1. Al8 As5 P3 (Amm2): DFT-r2SCAN volume 21.9 Å³/atom
2. Hf2WMo3N6 (P3m1), at 3 GPa: MACE-MPA-0 (machine-learned potential) volume 10.6 Å³/atom
3. C2 Te1 Zn5 (P-62m), biaxial ε∥ = -2%, (0001) plane: PBE+D3 volume 15.9 Å³/atom
4. Mg1 O6 Sn3 Zn2 (Pm), biaxial ε∥ = -1.5%, (001) plane: PBE+D3(BJ) volume 15.4 Å³/atom
5. C1 Ge1 Si2 (R3m), biaxial ε∥ = -1%, (0001) plane: DFT-PBE volume 15.2 Å³/atom
6. hexagonal close-packed Ta: MACE-MPA-0 (machine-learned potential) volume 18.6 Å³/atom [experiment: Ta (P-421m): volume = 18.41 Å³/atom (diffraction)]
7. In1 Sb1 Te3 (Cm), at a pressure of 0.5 GPa: DFT-PBE volume 39.7 Å³/atom
8. Ca2 Fe1 Mo1 Si2 (P-4m2), at a pressure of 1.5 GPa: SevenNet-0 (machine-learned potential) volume 19.4 Å³/atom
9. ZnMn4O8 (R-3m): WC volume 10.6 Å³/atom
10. Br1 S1 Sb1 (Pnma), biaxial ε∥ = +1.5%, (001) plane: PET-OMAD-S+D3(BJ) (machine-learned potential) volume 24.4 Å³/atom [experiment: unstrained Br1 S1 Sb1 (Pnma): volume = 26.75 Å³/atom (diffraction)]
11. Sb2Te3 (R-3m), +2% biaxial strain in the (0001) plane: PBE+D3(BJ) volume 32.0 Å³/atom [experiment: unstrained Sb2Te3 (R-3m): volume = 31.24 Å³/atom (diffraction)]
12. As1 In8 P7 (Cm), biaxial ε∥ = -3%, (010) plane: GFN1-xTB (tight binding) volume 25.9 Å³/atom
13. Fe1 Mn2 O9 Sc3 (P-1): PBE+U volume 11.0 Å³/atom
14. Cd1 Se1 Te1 Zn1 (Pmm2), uniaxial strain ∥ [010]: +1%: Stillinger-Weber (force field) volume 28.1 Å³/atom
15. Mo1 N7 W6 (P-6m2), biaxial ε∥ = +3%, (11-20) plane: DFT-r2SCAN volume 10.6 Å³/atom
16. Al2 Co1 Ir1 (P4/mmm): DFT-PBE volume 12.7 Å³/atom
17. Co3 Ni1 Si8 (Cmmm), uniaxial strain ∥ [010]: +1%: DFT-r2SCAN volume 12.6 Å³/atom
18. O6 Ru1 Sr2 Zr1 (I4/m): DFT-PBE volume 13.4 Å³/atom
19. Eu1 O2 Sr1 (Pm): PET-OMat-S (machine-learned potential) volume 17.0 Å³/atom
20. Ba2 O6 Ti1 Zr1 (Fm-3m), uniaxial strain ∥ [110]: -0.5%: PET-OMAD-S (machine-learned potential) volume 13.5 Å³/atom
21. Mg2 O8 Pd3 (P63mc): PET-OMAD-S (machine-learned potential) volume 11.1 Å³/atom
22. La3 N3 O4 Ti2 (I-4m2), uniaxial strain ∥ [110]: +2%: MACE-MPA-0 (machine-learned potential) volume 13.6 Å³/atom
23. C1 Ge4 Si4 Sn1 (Imm2): MACE-MPA-0 (machine-learned potential) volume 20.4 Å³/atom
24. Ge1 Mn1 O4 (Cmmm): DFT-PBE (remark: not the ground state) volume 9.6 Å³/atom
25. C2 Hf1 Si1 (R3m): BLYP volume 13.7 Å³/atom
26. In2 N1 P1 Sr4 (Amm2), uniaxial strain ∥ [100]: -1%: PET-OMAD-S (machine-learned potential) volume 28.9 Å³/atom
27. C5 Nb2 V2 W1 (R-3m), biaxial ε∥ = -2%, (0001) plane: DFT-PBEsol volume 9.8 Å³/atom
28. O6 Pb2 Ru1 Zr1 (Pmm2): DFT-PBE volume 13.9 Å³/atom
29. Ba1 Hf1 O6 Pb1 Zr1 (P4mm): DFT-PBE volume 14.8 Å³/atom
30. Ag1 Ti3 (Pm-3m): DFT (LDA) volume 15.9 Å³/atom [experiment: Ag1 Ti3 (P4/mmm): volume = 17.31 Å³/atom (diffraction)]
31. InGaAl2S6 (R3): MACE-MPA-0 (machine-learned potential) volume 19.0 Å³/atom
32. Al2 W1 (Fm-3m): DFT-PBE volume 19.0 Å³/atom